UAs [#221], (110) surface plane, 9.8-Å-thick slab | HSEsol | work function 3.64 eV
TiPtS3O [Cm] | HSEsol (remark: doubtful: it includes the strain energy of another functional's geometry) | energy of mixing from TiPtO4 and TiPtS4 in the I41md structure 76.80 meV/atom
Y8CoIn3 [#186], neutral cobalt on the indium site, 24-site supercell | HSE | computed gap between filled and empty levels 0.000 eV
HfPdIn [P31m], Hg substituting for In, 1 in 9 | HSE | substitution energy 0.35 eV
Hf2TiCN2 [#164], niobium substituting for hafnium, site fraction 1/8 | GGA-PBEsol | substitution energy 1.07 eV
HfIn7Bi8 [#5], close dopant pair | HSE | density of states within about 0.4 eV of the Fermi level 0.420 states/eV per atom
Zr2Ag3 [I4/mmm], (110) surface, 9.5 Å film | LDA (remark: doubtful: it includes the strain energy of another functional's geometry) | surface energy 1.65 J/m²
Ir2NiO6 [P42/mnm], (100) surface, 8.9 Å film | r²SCAN | density of states within about 0.2 eV of the Fermi level 0.455 states/eV per atom | spin polarisation near the Fermi level -3.86 % | largest spin moment on one atom 1.570 μB
triclinic NbS3 | MACE-MPA-0 (machine-learned potential) (remark: doubtful: it includes the strain energy of another functional's geometry) | formation energy -0.77 eV per atom
Sr2SnO4 [#138] | HSE | computed widest gap near the Fermi level 4.645 eV | computed gap between filled and empty levels 4.645 eV; vs expt.: Sr2SnO4 (Cmce): optical gap 4.6 eV (roughly, at an unstated temperature, by optical absorption)
Ti4InBiN2 [#187], (11-20) surface plane, 8.0-Å-thick slab | r2SCAN+SOC (remark: doubtful: it includes the strain energy of another functional's geometry) | surface energy 1.33 J/m²
TlLaIn2Cl6 [#146] | GGA-PBEsol | formation energy -1.46 eV per atom
YCuF6 [#148], neutral vacancy on the fluorine sublattice, 32-site supercell | PBEsol+U | net spin moment of the cell 7 μB | largest spin moment on one atom 1.145 μB
HgGeSe [#11], (100) surface plane, 3.9-Å-thick slab | HISS+SOC | electron affinity 3.67 eV
PdNiCu2 [#166], (11-20) surface plane, 7.8-Å-thick slab | r²SCAN | density of states within about 0.2 eV of the Fermi level 0.789 states/eV per atom | spin polarisation near the Fermi level -48.82 % | largest spin moment on one atom 0.668 μB
MgFe2 [#194] | GGA-PBEsol | computed band gap 0.00 eV